Computed values

## BaCaSn2O6 (space group R32)
DFT-PBEsol results
hole effective mass (harmonic mean over directions): 1.829 m₀

## SmSeF (space group R-3m)
SevenNet-0 (machine-learned potential) results
remark: without LO-TO splitting
highest optical phonon frequency at Γ: 359 1/cm

## CdIn2SiO6 (space group R3), 65% unlike-species pairs, R3 ordering
SevenNet-0 (machine-learned potential) results
average volume per atom: 11.5 Å3/atom

## Ta8Ru3Cd (space group P4/mmm)
MACE-MPA-0 (machine-learned potential) results
stiffness matrix element C44: 80.49 GPa
Voigt-Reuss-Hill Poisson ratio ν_VRH: 0.381

## Re3FeCo4 (space group I4/mmm)
MACE-MPA-0 (machine-learned potential) results
K_0: 266 GPa

## Mg2CdZnTe4 (space group Cm)
hybrid DFT (HSE06) results
cell parameter a: 16.79 Å
unit-cell parameter b: 4.522 Å
unit-cell edge length c: 7.840 Å
volumetric mass density: 4.650 g/cc
avg. NN distance r_NN: 2.736 Å
β (conventional cell): 117.8 deg

## CrRh2In (space group I4/mmm)
rSCAN results
net magnetization: 0.00 μ_B/atom

## UCuGa (space group P-62m)
DFT (LDA) results
remark: doubtful: it includes the strain energy of another functional's geometry
E_f: 0.13 eV atom⁻¹

## CrRu5Si4 (space group P4/mmm)
DFT (r2SCAN) results
remark: not the ground state
stiffness matrix element C33: 456.9 GPa
stiffness matrix element C44: 93.34 GPa
largest on-site spin moment: 2.709 μ_B
Voigt-Reuss-Hill Poisson ratio ν_VRH: 0.305
isotropic aggregate V_P: 6.895 km s⁻¹
shear sound speed (polycrystalline): 3.655 km s⁻¹

## BiNS2Cl6 (space group Immm)
HSE06+D3 results
remark: doubtful
hole effective mass (harmonic mean over directions): 1.565 m₀

## Ag2Cu2O3 (space group I41/amd)
DFT (r2SCAN) results
cell parameter a: 5.886 Å
unit-cell edge length c: 10.72 Å
volumetric mass density: 6.993 g/cc
avg. NN distance r_NN: 1.969 Å
lab value: a = 5.898, c = 10.714 Å (single crystal, single-crystal X-ray diffraction)

## TiVO4 (space group Pmc21)
DFT-PBEsol results
K_0: 84 GPa